First-principles data

Q: What does PET-OMAD-S+D3(BJ) (machine-learned potential) give for B₄PAsSb₂ (R3m) (-1% [112̄0] uniaxial strain) (remark: without LO-TO splitting)?
A: The maximum zone-center phonon frequency (no LO-TO splitting) is 778 cm-1.

In the lab, unstrained Pd (Fm-3m) shows a plasma energy of 5.46 eV (Drude fit by eye to infrared optical constants) and a plasma energy of 5.5 eV.
Task: estimate the r²SCAN result for Pd (Fm-3m) (+0.8% uniaxial strain along [111]).
Answer: electronic density of states near the Fermi level (within about 0.2 eV) 2.146 states/eV per atom, average band velocity magnitude at EF 2.932 10⁵ m/s, Drude plasma energy ħω_p averaged over directions 7.326 eV, ħω_p,ab 7.396 eV, free-carrier plasma energy in the c direction 7.184 eV and bulk resistivity × MFP, directional mean 4.466 10⁻¹⁶ Ω m²

Q: What does B3PW91 give for CdCaPH (R3̄m)?
A: The calculated minimum direct energy gap is 2.879 eV.

Task: estimate the GGA-PBEsol result for TiHfSi₂ (Pmn2₁).
Answer: λ 0.130 and electron MFP at room temperature 15.52 nm